Computed values

WAs (Pnma) by PET-OMat-S (machine-learned potential) → volume 17 Å3/atom
IrSiP (Pmn2$_{1}$) by PET-OMAD-S (machine-learned potential) → formation energy -0.7 eV/atom
NbS2H, sheet by HSE03 → electron affinity (EA) 4.0 eV
LiCu3 (I4/mmm) by v2-sregTM → density of states within about 0.4 eV of the Fermi energy 0.289 states/eV per atom
B1 InAs by LDA → volume 22 Å3/atom; vs lab value: InAs (F-43m): volume 27.79 Å³/atom (diffraction)
ordered Cd$_{0.5}$Hg$_{0.5}$O (P2$_{1}$/c), 2/2 SL by r2SCAN+D3(BJ) → volume 14 Å3/atom; vs lab value: Cd0.5Hg0.5O (C2/m): volume 15.04 Å³/atom (diffraction)
Ti$_{2}$ZnCdMg$_{4}$ (P4/mmm), 1/1 SL by HSE06 (remark: not the ground state; doubtful) → volume 20 Å3/atom
ZrTaSiGe$_{3}$ (Pmm2), 1/1 SL by LDA (VWN) → density of states within about 0.4 eV of the Fermi energy 0.556 states/eV per atom
RbTlK$_{2}$Cd$_{2}$O$_{4}$ (P4mm), 2/2 SL by HSE06 → crystal density 4.733 g/cm3, mean distance to the closest neighbouring atom 2.236 Å, a-axis length 4.061 Å, c lattice constant 27.95 Å, mean bond length at the Rb site for 5-fold coordination 2.882 Å, mean bond length at the Tl site for 5-fold coordination 2.814 Å
HfSeTe (P$\bar{3}$m1) by rev-vdW-DF2 → density of states within about 0.4 eV of the Fermi energy 0.242 states/eV per atom
RbAlS$_{2}$ (Ama2) by r2SCAN → formation energy -1.5 eV/atom
Hf$_{2}$Zr$_{2}$C (P4/mmm), 1/1 SL by SCAN (remark: doubtful: it includes the strain energy of another functional's geometry) → formation energy -0.3 eV/atom